Within PET-OMat-S (machine-learned potential), orthorhombic CsPbBr3 in Pnma (-0.8% uniaxial strain along [001]) is found to have a cell volume per atom of 40.5 Å³/atom. Experimentally, unstrained CsPbBr3 (Pnma) has a volume of 39.83 Å³/atom (diffraction). AlSb (aluminium antimonide) was studied in DFT (PBEsol), where its cell volume per atom equals 29.1 Å³/atom. Experiment gives it a volume of 28.86 Å³/atom (diffraction). trigonal ordered TiMoSe₂.₅Te₁.₅ in P3m1, trigonal ((0001) plane strained biaxially by +2%) was studied in r2SCAN+rVV10, where its cell volume per atom equals 24.1 Å³/atom. Within DFT (PBEsol), cubic Cs₂KLaCl₆ in Fm3̄m, cubic is found to have a cell volume per atom of 36.8 Å³/atom.